Simulation summary

- TlPbO2Cl [P21/m]: HSE06 formation energy -0.88 eV/atom
- CsAlSeI2 [Immm]: PBE calculated least direct gap 3.02 eV
- cubic Na3AlH6: r²SCAN magnetic moment 0.00 μB/atom
- wolframite-type FeVO4 [P2/c]: r2SCAN+rVV10 formation energy -2.19 eV/atom [observed: FeVO4 (P-1): formation enthalpy = -277.72 kcal/mol, or -2.0072 eV/atom (298 K)]
- K3Ti2F9 [Cm]: r2SCAN+U volume 15.7 Å³/atom
- Sr4Bi2O [I4mm]: r2SCAN+rVV10 density 5.96 g/cm³, energy above competing phases -72 meV/atom, cohesive energy 3.98 eV/atom
- Eu2H3S3Cl [Pm]: r2SCAN+rVV10 density 3.94 g/cm³, cohesive energy 3.81 eV/atom
- Sc2CoC3 [Amm2]: r²SCAN shear modulus 114 GPa, Young's modulus 284 GPa
- ZrTe [P63/mmc]: r²SCAN formation energy -1.00 eV/atom
- CsTlSiO4 [Cc]: PBE formation energy -1.79 eV/atom
- Co8N [P4/mmm]: r²SCAN volume 10.4 Å³/atom
- M'-type LuTaO4: r2SCAN+U volume 11.9 Å³/atom [observed: volume = 11.92 Å³/atom (diffraction)]
- Sr4Mn3O8Cl2 [I4/mmm]: r²SCAN formation energy -2.67 eV/atom
- SiPN3 [Cc]: r2SCAN+rVV10 density 3.02 g/cm³, energy above competing phases 6 meV/atom, cohesive energy 5.42 eV/atom
- cubic perovskite AgNiF3 [Pm-3m]: r2SCAN+U fit to orders, Monte Carlo Néel temperature by the fit to orders 216 K
- Cs4K3Fe2F11 [I4/mmm]: r2SCAN+U volume 19.9 Å³/atom
- CuAu-ordered GaAlAs2 [P-4m2]: r²SCAN magnetic moment 0.00 μB/atom
- TiAl2 [Fd-3m]: r²SCAN magnetic moment 0.00 μB/atom
- EuTcH8 [I4mm]: r²SCAN formation energy -0.21 eV/atom
- LaAcCl6 [P-6]: r2SCAN+rVV10 magnetic moment 0.00 μB/atom
- Ba2CrOsO6 [R3m]: r²SCAN largest atomic moment 2.21 μB, magnetisation 0.00 T
- β-AuSe: r2SCAN+rVV10 volume 22.9 Å³/atom [observed: volume = 23.02 Å³/atom (diffraction)]
- CuFe3Cr2S8 [Imm2]: r²SCAN volume 17.4 Å³/atom
- K2La2MnO5 [R3m]: PET-OMat, harmonic (on a structure that the potential relaxed and DFT didn't) lowest optical phonon at Γ (negative if imaginary) by a learned potential 24 cm⁻¹, highest phonon at Γ without the LO shift by a learned potential 545 cm⁻¹, lowest phonon among the waves that double the cell (negative if imaginary) by a learned potential 12 cm⁻¹, most imaginary phonon (negative, or 0 if there is none) by a learned potential 0 cm⁻¹, top of the phonon spectrum by a learned potential 545 cm⁻¹, mean phonon frequency by a learned potential 217 cm⁻¹